DFT results

| compound | symmetry | system | theory | average volume per atom [Å3/atom] | experiment |
|---|---|---|---|---|---|
| Ca1 O8 Se2 Tl2 | #166 | - | r2SCAN | 15.9 | - |
| Au3 Cu1 La2 Sn4 | #115 | +0.8% isotropic strain within the (110) plane | r2SCAN | 24.0 | - |
| B1 In1 Ir2 | #63 | uniaxial [010] strain of +0.5% | r2SCAN | 13.9 | - |
| β-Li$_3$PO$_4$ | #31 | - | PBEsol | 9.6 | volume = 9.72 Å³/atom (diffraction) |
| WGe | P4/nmm | - | PBEsol | 15.1 | - |
| N3 Nb2 Ta1 | #139 | - | PET-OMat-S (machine-learned potential) | 11.1 | - |
| C$_{16}$H$_{11}$BrO | #14 | - | r2SCAN+D3(BJ)-ATM | 10.4 | volume = 10.64 Å³/atom (153 K, diffraction) |
| Bi1 Br6 Cs1 Sn1 | #162 | - | PBEsol | 39.9 | - |
| GeSi7 | R-3m | +2.4% biaxial strain in the (0001) plane | GFN1-xTB (tight binding) | 24.2 | - |
| ScGe2BiTe5 | R3m | - | LDA | 29.0 | - |
| C$_{16}$H$_{48}$Ge$_4$In$_2$P$_2$ | #2 | - | HSE06+D3 | 10.4 | - |
| Ag1 K7 O4 | #44 | - | r2SCAN | 23.8 | - |